Task: estimate the PBE+U result for TlNiFeF6 (C2/c).
Answer: magnetic moment 0.00 μB/atom

Q: What does DFT (r2SCAN) give for NiPd (Pm-3m) (remark: doubtful: it includes the strain energy of another functional's geometry)?
A: The energy relative to the R-3m structure is 19.88 meV/atom.

Q: What does MACE-MPA-0 (machine-learned potential) give for Cu5Ir (R-3m)?
A: The volume is 13.6 Å³/atom.

When ZrNbP (Pnma) is measured, the volume is 17.08 Å³/atom (diffraction).
Q: What does DFT (PBE) give for ZrNbP (Pnma)?
A: The volume is 17.5 Å³/atom.

Task: estimate the DFT (LDA) result for Cd3Sc2Sb4 (P-43m) (under an applied pressure of 1 GPa).
Answer: volume 29.7 Å³/atom

Q: What does PET-OMat-S (machine-learned potential) give for Ag3AsSe4 (I-42m) (remark: without LO-TO splitting)?
A: The highest zone-center phonon is 228 cm-1.

Task: estimate the MACE-MPA-0 (machine-learned potential) result for Mn2CoNiP2 (Pmn21) (+3% biaxial strain in the (001) plane).
Answer: volume 11.8 Å³/atom

Q: What does DFT (PBEsol) give for HfZr2TiO8 (C222)?
A: The formation energy is -3.42 eV/atom.

Task: estimate the DFT (PBEsol) result for AgLaNCl (R3m) (+2% biaxial strain in the (0001) plane).
Answer: lattice constant a 3.906 Å, lattice constant c 18.26 Å, density 6.118 g/cm³, mean distance to the nearest neighbour 2.604 Å, shortest distance from Cl to its first shell of neighbours 3.012 Å and longest distance from Cl to its first shell of neighbours 3.025 Å

Task: estimate the revTPSS result for Ga4CdAu (Pmn2_1) (remark: doubtful: it includes the strain energy of another functional's geometry).
Answer: formation energy -0.02 eV/atom

Q: What does PBE+D3(BJ) give for ZrS2 (P-3m1) ((0001)-plane biaxial strain: -1%)?
A: The volume is 21.4 Å³/atom.

Q: What does DFT (PBE) give for AlTaO4 (Pc) (on the lattice of ScTaO4)?
A: The computed band gap is 2.88 eV.

Q: What does GFN1-xTB (tight binding) give for MoTiSe4 (P-6m2) (shear strain of +0.75% between the [0001] and [11-20] directions) (remark: doubtful: it relaxed to a cell whose proportions differ from the given one's by over 8%)?
A: The density of states within about 0.2 eV of the Fermi level is 0.321 states/eV per atom, the energy relative to the unstrained cell is -0.013 meV/atom and the shear stress is -0.022 GPa.

Task: estimate the SevenNet-0 (machine-learned potential) result for TiAg3 (Pm-3m) (remark: without LO-TO splitting).
Answer: highest zone-center phonon 206 cm-1

Q: What does DFT (r2SCAN) give for Ti2ZrN3 (Immm)?
A: The lattice constant a is 3.088 Å, the lattice constant b is 4.383 Å, the lattice constant c is 9.274 Å, the density is 6.059 g/cm³ and the mean distance to the nearest neighbour is 2.136 Å.

When Ni3Mo (Pmmn) is measured, the volume is 11.90 Å³/atom (diffraction).
Task: estimate the RPBE result for γ-Ni3Mo.
Answer: volume 12.1 Å³/atom

Task: estimate the DFT (PBEsol) result for TiZrHf2O8 (Pmm2).
Answer: volume 10.6 Å³/atom

Q: What does PET-OMAD-S (machine-learned potential) give for TaSrP2Br (Ima2)?
A: The volume is 24.1 Å³/atom.

Q: What does TPSS give for MoTaHfC3 (P-3m1) (ordered, space group P-3m1, 0% unlike pairs)?
A: The density of states within about 0.4 eV of the Fermi level is 0.350 states/eV per atom.

Task: estimate the r2SCAN+rVV10 result for a 2D sheet of GaTe.
Answer: ionization potential 5.53 eV

Task: estimate the PET-OMAD-S (machine-learned potential) result for CsO3Br (R3m).
Answer: lowest optical phonon at the zone centre (negative if imaginary) 67.59 cm⁻¹

Measurements on unstrained TiBaO3 (P4mm) find an electron mass of 6.5 m_e.
Q: What does DFT (PBE) give for cubic TiBaO3 (Pm-3m) (-4.5% (110) biaxial strain, out-of-plane dimension fixed)?
A: The electron effective mass is 0.52 m_e.

In the lab, unstrained WSe2 (layer-type, P63/mmc) shows a band gap of 1.2 eV.
Q: What does GW (G0W0 from PBE) give for 2H-WSe2 (P6_3/mmc) (-1.2% uniaxial strain parallel to [0001]) (remark: doubtful)?
A: The computed band gap is 1.16 eV.

Task: estimate the GLLB-SC result for a sheet of YInS2Cl2.
Answer: hole mass (harmonic mean over directions) 1.327 m_e